DFT results

compound & symmetry & system & method & remark & volume [Å³/atom] & expt. \\
\hline
beta-MnB & - & - & SevenNet-l3i5 (machine-learned potential) & - & 8.5 & volume = 8.58 Å³/atom (diffraction) \\
YbPo & Fm-3m & - & r2SCAN & - & 33.7 & volume = 35.00 Å³/atom (diffraction) \\
C5H5FIN & P2_1/m, No. 11 & at 4.5 GPa & HSE06+D3 & - & 10.7 & - \\
ZnNaCs2F6 & Fm-3m, No. 225 & - & r2SCAN+SOC & - & 16.5 & - \\
MnSr2O3 & C2/c, No. 15 & +2% biaxial strain in the (001) plane & r2SCAN & not the ground state & 16.0 & - \\
NbV2Pb6 & C222 & - & r2SCAN & - & 24.1 & - \\
Fe2Zr2Ta3 & C2/m, No. 12 & - & PET-OMAD-S (machine-learned potential) & - & 17.0 & - \\
TiSc2Mg2 & I4/mmm, No. 139 & - & r2SCAN & - & 22.1 & - \\
Sn3Gd & P4/mmm, No. 123 & - & CHGNet 0.3.0 (machine-learned potential) & - & 26.3 & Sn3Gd (Pm-3m): volume = 25.46 Å³/atom (diffraction) \\
Pt6In2SnSb & P-6m2 & - & PBEsol & - & 18.8 & - \\
Ba2HfOS3 & Immm & -0.5% biaxial strain in the (001) plane & vdW-DF-cx & - & 23.6 & - \\
CoLaSiP & P4/nmm, No. 129 & - & PET-OMat-S (machine-learned potential) & - & 18.8 & - \\
LaCu2NaAs2 & P-3m1, No. 164 & - & r2SCAN & - & 20.5 & - \\
TiSc2O & P6_3/mmc, No. 194 & - & OFR2 & - & 15.7 & - \\
BiNa2Cs & Fm-3m, No. 225 & - & r2SCAN & - & 34.6 & - \\
Cd8SeS3Te4 & Pm, No. 6 & at 1 GPa & HSE06 & - & 30.0 & - \\